DFT results

PBEsol run on Co₃Si (P6₃/mmc, No. 194), ε_[0001] = +2%, uniaxial finished: volume = 10.2 Å³ per atom
PET-OMat-S (machine-learned potential) run on Au₆Si (P4/mmm, No. 123) finished: volume = 18.1 Å³ per atom
r2SCAN run on K2NiF4-type Ca₂SiO₄, at a pressure of 8 GPa finished: volume = 10.2 Å³ per atom [measured: Ca2SiO4 (P21/c) at ambient pressure: volume 12.36 Å³/atom (diffraction)]
r2SCAN run on Ba₄Co (Pm-3m, No. 221) finished: volume = 48.1 Å³ per atom
PBEsol run on Rh₆CuNiAl₄ (I4/mmm, No. 139), -2.4% (001) biaxial strain finished: volume = 12.6 Å³ per atom
SCAN+rVV10 run on Pd₂Pb (P6₃/mmc, No. 194) finished: volume = 17.6 Å³ per atom
LDA+SOC run on Mg6SnSiNF (F-43m) finished: volume = 15.8 Å³ per atom
TPSS run on YPd₂ (Fd-3m, No. 227) finished: volume = 18.6 Å³ per atom
MACE-MPA-0+D3(BJ) (machine-learned potential) run on wolframite-type GaTaO₄, +1% (001) biaxial strain finished: volume = 10.9 Å³ per atom
HSE06 run on PbB2ZrO6 (R-3) finished: volume = 12.5 Å³ per atom
PBEsol run on NdMg₂La (Fm-3m, No. 225) (remark: not the ground state) finished: volume = 29.3 Å³ per atom
r2SCAN run on LaMoN₃ (P2₁/m, No. 11), -2% (001) biaxial strain finished: volume = 16.6 Å³ per atom
HSE06+D3 run on C₁₄H₁₄Cl₂N₂O₄Pt (C2/c, No. 15), at a pressure of 3 GPa finished: volume = 9.4 Å³ per atom [measured: C14H14Cl2N2O4Pt (C2/c) at ambient pressure: volume 10.99 Å³/atom (150 K, diffraction)]
HSE06 run on hexagonal CrSi₂, ε_[11-20] = +1%, uniaxial finished: volume = 11.5 Å³ per atom [measured: unstrained CrSi2 (P6422): volume 12.02 Å³/atom (diffraction)]
SOGGA run on ordered Cu₂Cd₀.₅Hg₀.₅SnTe₄ (Amm2, No. 38) finished: volume = 29.1 Å³ per atom
PBEsol run on ScAuSn (P63/mmc) finished: volume = 20.2 Å³ per atom [measured: ScAuSn (F-43m): volume 22.04 Å³/atom (diffraction)]
PBEsol run on YbIrIn₅ (P4/mmm, No. 123) finished: volume = 22.3 Å³ per atom [measured: volume 22.57 Å³/atom (diffraction)]
SevenNet-0 (machine-learned potential) run on MgInAsSe (R3m, No. 160) finished: volume = 28.5 Å³ per atom
PBEsol run on Pt₂Ge₃Se₅ (R-3m, No. 166) finished: volume = 19.4 Å³ per atom
PBEsol run on Au₄Ga₃Sb₃ (P3m1, No. 156) finished: volume = 21.7 Å³ per atom
MACE-MPA-0 (machine-learned potential) run on La₆SbPO₆ (Cm, No. 8) finished: volume = 21.5 Å³ per atom
revTPSS run on Cs₂SnCl₄I₂ (I4/mmm, No. 139) finished: volume = 38.0 Å³ per atom
PBEsol run on YAg₂Ga₂ (I4/mmm, No. 139), at a pressure of 5 GPa finished: volume = 18.2 Å³ per atom
PET-OMat-S (machine-learned potential) run on ordered HgSi₀.₂₅Ge₀.₇₅ (R3m, No. 160) finished: volume = 27.8 Å³ per atom